Simulation summary

When black P<sub>2</sub>Zn is calculated with r2SCAN, the average total dielectric constant (electronic + ionic) is 10.1, the average polar optical phonon energy ħω_po is 30 meV and the average phonon energy ⟨ħω⟩ is 33 meV. Experimentally, P2Zn (P21/c) has a static permittivity of 10.1 (along b).
When rhombohedral Ca<sub>3</sub>MoO<sub>6</sub> (space group R-3) is calculated with r2SCAN, the average total dielectric constant (electronic + ionic) is 15.4, the average polar optical phonon energy ħω_po is 78 meV and the average phonon energy ⟨ħω⟩ is 43 meV.